Calculated properties

r2SCAN meta-GGA run on Ag2 Se3 Si1 [P2_1/c] finished: volume = 24.4 Å³/atom
optB86b-vdW run on SrCu [P63/mmc] finished: volume = 30.3 Å³/atom
HSE06 hybrid DFT run on Ca3 Mo1 O6 [P2_1/c] finished: volume = 12.8 Å³/atom
r2SCAN+rVV10 run on B2 Mn1 Ta2 [P4/mbm] finished: volume = 11.1 Å³/atom
r2SCAN meta-GGA run on Fe3 Y1 [R-3m] finished: volume = 15.8 Å³/atom
r2SCANh run on Bi2 O10 Se3 [C2/c] finished: volume = 15.0 Å³/atom; vs observed: volume 14.59 Å³/atom (173 K, diffraction)
r2SCAN+rVV10 run on ordered GeTe0.25S0.75 [P-1] finished: volume = 23.2 Å³/atom
r2SCAN+rVV10 run on Ca4 Nb6 O19 [I23] finished: volume = 13.4 Å³/atom
r2SCAN+rVV10 run on Hg2 Se4 Si1 [I-42m] finished: volume = 27.4 Å³/atom
r2SCAN meta-GGA run on Al2 W1 Zn1 [I-4m2] finished: volume = 14.5 Å³/atom
r2SCAN+rVV10 run on Li1 Pt1 [P-6m2] finished: volume = 13.4 Å³/atom; vs observed: volume 13.62 Å³/atom (diffraction)
HSEsol run on Ag5In2Cl12 [C2/m] finished: volume = 23.9 Å³/atom
HSE06 hybrid DFT run on Mg4 Mo2 O9 [C2/c] finished: volume = 10.6 Å³/atom
r2SCAN meta-GGA run on B1 P1 Si2 [P222_1] finished: volume = 15.5 Å³/atom
r2SCAN meta-GGA run on CrFe2As6 [P2/m] finished: volume = 16.0 Å³/atom
r2SCAN meta-GGA run on Ag1 Ga1 S3 Zn1 [Cc] finished: volume = 20.9 Å³/atom
r2SCAN meta-GGA run on Be3 Te4 Zn1 [I-42m] finished: volume = 24.0 Å³/atom
r2SCAN meta-GGA run on Cr1 Mg1 O4 [Cmcm] finished: volume = 12.1 Å³/atom; vs observed: volume 11.78 Å³/atom (diffraction)
r2SCAN+rVV10 run on Au1 Ba8 Bi5 [I-4] finished: volume = 41.9 Å³/atom
r2SCAN+U run on Nb2 Ni1 O10 Se2 [P-1] finished: volume = 13.1 Å³/atom
r2SCAN+rVV10 run on NaNb3O6 [Immm] finished: volume = 11.8 Å³/atom
r2SCAN meta-GGA run on Ti3Ni4Al2 [P-3m1] finished: volume = 12.9 Å³/atom
r2SCAN+rVV10 run on CaC2O2N2 [Cc] finished: volume = 10.8 Å³/atom
r2SCAN meta-GGA run on Ag1 O8 Tm1 W2 [I-4] finished: volume = 12.6 Å³/atom